DFT results

Crystal, Space group, Case, experiment, Method, Remark, Result
tetragonal Sr₂Bi, "I4/mmm, #139", "(100) facet, 10.1 Å slab", -, PET-OMat-S (machine-learned potential), -, surface energy 0.35 J/m2
orthorhombic PtAgCu₂, "Pmm2, #25", -, -, DFT-PBEsol, without LO-TO splitting, top optical phonon 220 cm-1
monoclinic AlPO₄, "P2₁, #4", -, AlPO4 (P3121): volume 12.86 Å³/atom (diffraction), DFT-PBEsol, -, volume 15.7 Å³/atom
rock-salt InTe, -, -, InTe (I4/mcm): formation enthalpy -17.2 kcal/mol (298 K), DFT-PBEsol, -, energy of formation -0.29 eV/atom
monoclinic CdZnCl₂Br₂, "Cm, #8", "isolated sheet, thickness 1 layer", -, PET-OMAD-S+D3(BJ) (machine-learned potential), -, energy of formation -1.03 eV/atom
cubic Rb₄MoS₄, "P4̄3m, #215", "neutral point defect Vac_{Rb}, simulation box of 36 atoms", -, hybrid DFT (HSE06), doubtful, calculated widest gap near the Fermi level 1.034 eV; calculated gap between filled and empty levels 0.511 eV; net spin moment of the cell 5 μB; largest spin moment on one atom 1.144 μB
orthorhombic NaBiSSe, "Pmn2₁, #31", "(100) facet, 6.3 Å slab", -, PBE0@PBE, -, calculated smallest direct gap 2.682 eV
monoclinic ordered Ga₀.₅Al₀.₅Sb, "Cm, #8", "(010) facet, 11.2 Å slab", -, PW91, -, density of states within about 0.2 eV of the Fermi level 0.301 states/eV per atom
Sb2Se2Te, R3m, -, volume 28.79 Å³/atom (diffraction), PBE+D3(BJ), -, volume 27.8 Å³/atom
CoAl₂O₄ spinel, -, -, "ordered moment 1.9 μB (spinel, for Co, 3 K, neutron powder diffraction)", WC, -, largest spin moment on one atom 2.571 μB
CaLaSn, P63/mmc, -, -, PET-MAD-S 1.6 (machine-learned potential), -, elastic constant C44 35.95 GPa; highest zone-centre vibration of the computed cell 196.4 cm⁻¹; Poisson's ratio (Hill average) 0.240; longitudinal speed of sound in a polycrystal 3.940 km/s; transverse speed of sound in a polycrystal 2.304 km/s; elastic Debye temperature 243.0 K
monoclinic ordered Zr₀.₅Ti₀.₅S₂, "P2₁/m, #11", "(010) facet, 7.3 Å slab", -, DFT-PBEsol, -, surface energy 0.74 J/m2
rock-salt SnSb, "Fm3̄m, #225", "(110) facet, 17.2 Å slab", -, DFT-PBE, -, density of states within about 0.2 eV of the Fermi level 0.518 states/eV per atom
PdNi₃, -, "thin film exposing the (110) face, around 8 Å thick, {111} surface in the parent cubic setting, substitutional Au on the outermost Pd sites", -, DFT-PBEsol, -, mean distance to the nearest neighbour 2.444 Å; height between the outermost atoms 6.652 Å; distance from a replaced site to the nearest atom of the rest of the film 2.556 Å
monoclinic In₄AlGaP₄As₂, "Cm, #8", -, -, HSE06@PBE, -, calculated band gap 1.10 eV
rhombohedral InGaAl₂O₆, "R3, #146", "neutral point defect Vac_{Al} (site 2 of 2), simulation box of 40 atoms", -, DFT-PBE, -, net spin moment of the cell 3.001 μB; largest spin moment on one atom 0.288 μB